First-principles data

formula & symmetry & case & theory & calculated lowest direct bandgap [eV] & measured \\
\hline
ordered GeS₀.₁₂₅Se₀.₈₇₅ & Pm & +2.4% isotropic strain within the (001) plane & HSE06@PBE & 1.592 & - \\
NaPF₆ & R3̄ & - & GW (G0W0 from PBE) & 12.53 & - \\
NbYO₄ & P4̄m2 & - & LDA & 1.970 & NbYO4 (C2/c): optical gap 4.4 eV (luminescence excitation spectrum) \\
ordered Mg₀.₅Zn₀.₅Se₀.₅Te₀.₅ & Pmm2 & - & GW (G0W0 from PBE) & 2.323 & - \\
tetragonal GeO₂ & - & uniaxial [100] strain of +0.8% & GW (G0W0 from PBEsol) & 3.647 & unstrained GeO2 (rutile, P42/mnm): band gap 4.68 eV (10 K, optical absorption) \\
SnHf₂S₆ & P3̄m1 & - & HSE06@PBE & 2.502 & - \\
ordered Hf₀.₅Zr₀.₅S₂ & P2/m & +2% (100) biaxial strain, out-of-plane dimension fixed & PBE0@PBE & 2.629 & - \\
cubic AlLaO₃ & Pm3̄m & uniaxial [110] strain of +3% & PBE+D3 & 3.288 & unstrained AlLaO3 (perovskite, R-3c): band gap 5.6 eV \\